Calculated properties

compound  symmetry  case  measured  method  formation energy [eV per atom]
Ga2Zn5Mg17Se24  Pm  -  -  r2SCAN  -1.22
GaCrSe3  P31c  -  -  r2SCAN+rVV10  -0.75
Al5Sc4La6BO24  I-4c2  -  -  HSE06  -3.44
YZrGe2  Cmcm  -  -  r2SCAN+rVV10  -0.88
GaCu2Ba  R-3m  -  -  PBEsol  -0.22
Ga5ZnNiCo  Pmn21  -  -  r2SCAN+rVV10  -0.21
SnGa16Cd15O16N16  P1  -  -  HSE06  -0.78
RuBaO4  Pnma  -  -  r2SCAN  -1.79
LiAlO2  Fd-3m  -  LiAlO2 (phase not stated): formation enthalpy -1190 kJ/mol (298 K)  r2SCAN  -2.96
CaSi2Se5  Cmce  -  -  r2SCAN  -0.95
NaNb2O4  Pnnm  -  -  r2SCAN  -2.55
Bi2IrNi4Ta  P4/mmm  -  -  r2SCAN  -0.20
Ra2PoO4  I4/mmm  -  -  r2SCAN  -2.11
Al2Cu3Ca  P6/mmm  -  -  r2SCAN  -0.30
HgBa2Na2Po2Te  R-3m  -  -  r2SCAN+rVV10  -1.31
ReNi3Te8  P-3m1  -  -  r2SCAN  -0.10
Ta4IrRhIn2Bi8O28  P1  -  -  HSE06  -1.74
ZnPt2  Pmma  -  -  r2SCAN  -0.42
ReW2TaAs  P4/nmm  -  -  r2SCAN  -0.13
Ag15B16AtO32  P1  -  -  r2SCANh  -1.63
cobalt distannide  I4/mcm  -  -  r2SCAN  0.11
GaS  Pnnm  -  GaS (P63/mmc): formation enthalpy -210 kJ/mol (298 K)  r2SCAN  -0.71
LuGe2O5F  Pnma  -  -  r2SCAN  -2.54
Ba4CaH4(CN2)3  P4/mbm  -  -  r2SCAN  -0.82
Cu2Pd3  R-3m  -  -  r2SCAN  -0.07
ZnCuLiGeS4  I-4  -  -  HSE06+D3  -0.80
Si3C3H4  C2221  -  -  r2SCAN  -0.19
Ta11Li7N16  P2/c  -  -  r2SCAN  -1.27
NaHf3Zr6Al6C12Bi2  P-3m1  -  -  r2SCAN  -0.70
GaTlZnSb2  P4bm  spin-paired calculation  -  r2SCAN+rVV10  -0.11
BeCN2  Cmc21  -  -  r2SCAN  -0.59
MgSr2GeTe  P63/mmc  -  -  r2SCAN+rVV10  -1.15